Calculated properties

AlSiO$_2$(PO$_4$) (P1) / DFT (r2SCAN) / V/N 12.8 Å³ per atom
HeCoF$_3$ (I4$_1$/a) / r2SCAN+U / V/N 13.5 Å³ per atom
TiTaTc (P3m1) / DFT (r2SCAN) / V/N 16.1 Å³ per atom
ScRh$_6$As$_4$ (P$\bar{6}$m2) / DFT (r2SCAN) / V/N 15.2 Å³ per atom
triclinic Sr2CoWO6 (P-1) / r2SCAN+U / V/N 12.5 Å³ per atom; vs experimental value: Sr2CoWO6 (P21/c): volume 12.39 Å³/atom (diffraction)
CrF$_2$ (Pbca) / r2SCAN+U+rVV10 / V/N 12.1 Å³ per atom; vs experimental value: CrF2 (P21/c): volume 12.96 Å³/atom (diffraction)
LaAsO$_4$ (I4$_1$/amd) / DFT (r2SCAN) / V/N 15.0 Å³ per atom
GdBiSe$_3$ (R3c) / r2SCAN+rVV10 / V/N 30.1 Å³ per atom
NaCu3Te2 (R-3m) / r2SCAN+D3 / V/N 19.9 Å³ per atom
Ca2MnCo2Ge5 (Ibam) / DFT (r2SCAN) / V/N 17.0 Å³ per atom
TlCr$_3$V$_2$Se$_8$ (C2/m) / DFT (r2SCAN) / V/N 21.4 Å³ per atom
CsLuSe$_2$ (P6$_3$/mmc) / DFT (r2SCAN) / V/N 31.2 Å³ per atom
SrV$_2$O$_5$ (Pmmn) / r2SCAN+U / V/N 13.3 Å³ per atom
SnRe2O6 (C2/m) / DFT (r2SCAN) / V/N 11.0 Å³ per atom
PbGe(AsO$_4$)$_2$ (C2/m) / DFT (r2SCAN) / V/N 13.3 Å³ per atom
Li3HgN (Pm-3m) / DFT (r2SCAN) / V/N 13.2 Å³ per atom
Cs3TaSnAs4 (C222) / DFT (r2SCAN) / V/N 40.7 Å³ per atom
Sr$_3$Fe$_2$O$_5$ (Immm) / HSE06+D3 / V/N 14.0 Å³ per atom
AgHgSBr (P2/m) / DFT (r2SCAN) / V/N 26.4 Å³ per atom; vs experimental value: AgHgSBr (Pmma): volume 26.49 Å³/atom (diffraction)
Rb$_2$ZnF$_4$ (Pbam) / r2SCAN+rVV10 / V/N 16.9 Å³ per atom
U$_5$N$_4$F (I4/m), nonmagnetic calculation / DFT (r2SCAN) / V/N 14.3 Å³ per atom
FeCrO$_3$ (R3c) / r2SCAN+U / V/N 9.9 Å³ per atom
Mg2Ru5Sn2Sb (R-3m) / DFT (r2SCAN) / V/N 15.6 Å³ per atom
Cr3OsO8 (Pmmm) / DFT (r2SCAN) / V/N 9.9 Å³ per atom